| formula | symmetry | system | lab value | theory | result |
|---|---|---|---|---|---|
| potassium fluoride KF₃ | R-3m, No. 166 | - | - | HSE06 | computed min. direct gap 4.32 eV |
| intermetallic Ti₂CoNi | Fm-3m, No. 225 | no spin | - | r2SCAN | calculated density 6.77 g/cm^3; cohesion energy 4.98 eV per atom; DOS(EF) 1.179 per eV per atom |
| MgZrF₆ (magnesium hexafluorozirconate) | Cmcm, No. 63 | - | - | HSE06 | computed electronic band gap 9.10 eV |
| Ca₂PN₃ | Cmce, No. 64 | - | - | r²SCAN+rVV10 | computed electronic band gap 3.09 eV |
| cesium palladium vanadium fluoride CsPdVF₆ | Imma, No. 74 | - | - | r²SCAN+U | formation enthalpy -2.64 eV per atom |
| strontium tin nitride SrSnN₂ | Pbca, No. 61 | - | - | r2SCAN | average volume per atom 17.1 A^3/atom |
| cesium indium bromide Cs₂In₃Br₉ | P-3m1, No. 164 | - | - | r2SCAN | net spin moment 0.00 μ_B/atom |
| Li7Fe2O9 | P1 | - | - | r²SCAN+U | formation enthalpy -1.71 eV per atom |
| hafnium niobium nitride Hf₃Nb₂N₄ | R-3m, No. 166 | - | - | r2SCAN | average volume per atom 12.3 A^3/atom |
| uranium ruthenium boride URu₃B₂ | P6/mmm, No. 191 | - | - | r2SCAN | formation enthalpy -0.53 eV per atom |
| manganese sulfide Mn₅S₆ | C2/m, No. 12 | - | - | r2SCAN | formation enthalpy -1.00 eV per atom |
| CoNiP4 | P21/c | - | - | r2SCAN | shear modulus 58 GPa; Young's modulus E 155 GPa |
| magnesium vanadium oxide Mg₂VO₃ | C2/m, No. 12 | start: HSE06 | - | DFT (HSE06) | bandgap of the HSE06 calculation used as input to G0W0 3.37 eV |
| potassium beryllium phosphide KBeP | P6₃/mmc, No. 194 | - | - | r²SCAN+rVV10 | average volume per atom 20.6 A^3/atom |
| LaHfNbO6 | Imm2 | - | - | r2SCAN | formation enthalpy -3.26 eV per atom |
| ordered Rb₀.₅Li₀.₅LuO₂ | R3m, No. 160 | - | - | r²SCANh | formation enthalpy -3.03 eV per atom |
| Ni₂O₃ (nickel(III) oxide) | Cc, No. 9 | - | - | r²SCAN+U | average volume per atom 9.4 A^3/atom |
| intermetallic LuZn₃ | Pnma, No. 62 | - | - | r2SCAN | shear modulus 51.3 GPa; Young's modulus E 129 GPa |
| ZrOS (zirconium oxysulfide) | P3m1, No. 156 | - | - | r²SCAN+rVV10 | net spin moment 0.00 μ_B/atom |
| sodium manganese oxide Na₃MnO₄ | Pmn2₁, No. 31 | - | - | r2SCAN | average volume per atom 14.5 A^3/atom |
| CoSO₄ (cobalt sulfate) | Pnma, No. 62 | - | volume = 11.45 Å³/atom (diffraction) | r²SCAN+U+rVV10 | average volume per atom 11.2 A^3/atom |
| FeVO(PO4) | C2/c | - | - | r²SCAN+U | computed min. direct gap 1.02 eV |
| titanium aluminum silicide Ti₂Al₅Si | P-4m2, No. 115 | - | - | PBE | shear modulus 95 GPa; Young's modulus E 221 GPa |
| TlS (thallium monosulfide) | Pnma, No. 62 | - | - | r²SCAN+rVV10 | net spin moment 0.00 μ_B/atom |